{"compound": "calcium pyrotantalate", "space_group": "Fd3̄m", "system": "point defect Bi_Ca, 1/8 substitution", "method": "DFT (r2SCAN)", "a [Å]": 10.46, "mean dopant–neighbour distance over the 2 closest atoms [Å]": 2.278, "change in average atomic volume [%]": 0.682}
{"compound": "Zn₂Hg₃Mg₂Te₇", "space_group": "P1", "system": "point defect Ga_Zn (site 1 of 2), 1/4 substitution", "method": "DFT (r2SCAN)", "a [Å]": 4.564, "lattice parameter b [Å]": 10.15, "unit-cell parameter c [Å]": 11.13, "mean dopant–neighbour distance over the 4 closest atoms [Å]": 2.752, "change in average atomic volume [%]": 1.335}
{"compound": "D022 Pd₃Nb", "system": "point defect Ge_Pd (site 1 of 2), doped with 16.7% germanium", "method": "DFT (r2SCAN)", "a [Å]": 3.890, "unit-cell parameter c [Å]": 8.131, "mean dopant–neighbour distance over the 12 closest atoms [Å]": 2.797, "change in average atomic volume [%]": 0.731}
{"compound": "Zn₄Ag₃PdSr₂", "space_group": "P4̄m2", "method": "DFT (r2SCAN)", "a [Å]": 4.557, "unit-cell parameter c [Å]": 10.21}
{"compound": "GeBi4Te7", "space_group": "P-3m1", "system": "Se substituting for Te (site 3 of 4), 1 in 21", "method": "r2SCAN+rVV10", "a [Å]": 4.350, "unit-cell parameter c [Å]": 24.21, "mean dopant–neighbour distance over the 3 closest atoms [Å]": 2.878, "change in average atomic volume [%]": -0.698}
{"compound": "Sn₃NiSr", "space_group": "I4mm", "method": "DFT (r2SCAN)", "a [Å]": 4.742, "unit-cell parameter c [Å]": 10.92, "experimental value": "a = 4.717 Å (X-ray powder diffraction)"}
{"compound": "Hg₅O₄Br₂", "space_group": "Ibam", "system": "point defect Al_Hg (site 1 of 3), 1/20 substitution", "method": "DFT (r2SCAN)", "a [Å]": 6.168, "lattice parameter b [Å]": 12.02, "unit-cell parameter c [Å]": 11.78, "mean dopant–neighbour distance over the 4 closest atoms [Å]": 1.798, "change in average atomic volume [%]": -0.743}
{"compound": "Mo₄W₃Nb₄", "system": "slab cut parallel to the (110) plane, film thickness ~9 Å, plane indexed on the ordered lattice", "method": "DFT (PBEsol)", "a [Å]": 2.759, "lattice parameter b [Å]": 14.49, "average nearest-neighbor distance [Å]": 2.656, "distance between the outermost atomic planes [Å]": 8.130}